With r²SCAN, we obtain for NbTa₂CN₂ (Pm) (+2.25% uniaxial strain along [010], other dimensions held) a mean distance to the nearest neighbour of 2.098 Å, a shortest distance from N to its first shell of neighbours of 2.032 Å and a longest distance from N to its first shell of neighbours of 2.224 Å.
Calculations on Al₂TiBi₃O₉ (P4/mmm) (at 12 GPa) with MACE-MPA-0 (machine-learned potential) yield a volume of 10.8 Å³ per atom.
With PET-MAD-S 1.6 (machine-learned potential), we obtain for CdZnO2 (P-4m2) (+1.2% biaxial strain in the (001) plane) a volume of 13.9 Å³ per atom.
Calculations on GeBiSbS₄ (I4̄m2) (at 8 GPa) with LDA yield a volume of 20.6 Å³ per atom.
Calculations on ZrN (P6₃/mmc) (-0.5% uniaxial strain along [0001]) with SevenNet-l3i5 (machine-learned potential) yield a lowest optical phonon at the zone centre (negative if imaginary) of 171.4 cm⁻¹.
With PBE+D3(BJ), we obtain for TiPS3 (R-3) (-2% biaxial strain in the (0001) plane) a volume of 17.7 Å³ per atom.
With HSE06@PBE, we obtain for a two-dimensional crystal of SnO (+1.6% biaxial strain in its plane) a calculated smallest direct gap of 3.782 eV.
Calculations on PdCs₂I₆ (I4/mmm) with r²SCAN yield an electron effective mass of 0.14 electron masses.
Calculations on a two-dimensional crystal of PtS₂ with SCAN yield an electron affinity of 4.45 eV.
With rigid-ion Morse (force field), we obtain for Cr₂MgO₄ (Cmc2₁) (-0.5% uniaxial strain along [001]) a volume of 9.5 Å³ per atom. In experiments on unstrained Cr2MgO4 (Fd-3m), the volume is 10.33 Å³/atom (diffraction).
With MACE-MPA-0 (machine-learned potential), we obtain for Sn₆SSe₃Te₂ (P3m1) a shear modulus (Hill average) of 11.64 GPa, a Young's modulus (Hill average) of 30.07 GPa, a Poisson's ratio (Hill average) of 0.292, a longitudinal speed of sound in a polycrystal of 2.595 km/s, a transverse speed of sound in a polycrystal of 1.408 km/s and an elastic Debye temperature of 152.0 K.
With PBEsol, we obtain for PdSb₂ (C2/c) (-3.6% biaxial strain in the (001) plane) an energy relative to the unstrained cell of 22.24 meV/atom and a mean in-plane stress, positive in tension of -3.823 GPa.
Calculations on NiCo₅Fe₆ (Pmmm) (-1.6% uniaxial strain along [010]) with PBE yield a magnetic moment of 2.17 μB per atom.
Calculations on 2H-AlN (+2% biaxial strain in the (0001) plane) with r²SCAN yield a strain normal to the (0001) plane of -1.156 %.
With PBE, we obtain for AlTi₃B (Pm3̄m) a lattice constant a of 4.269 Å, a density of 3.871 g/cm³ and a mean distance to the nearest neighbour of 2.312 Å.
Calculations on orthorhombic RuB₂ (+0.8% biaxial strain in the (001) plane) with PBEsol (remark: without LO-TO splitting) yield a highest zone-center phonon of 804 cm⁻¹.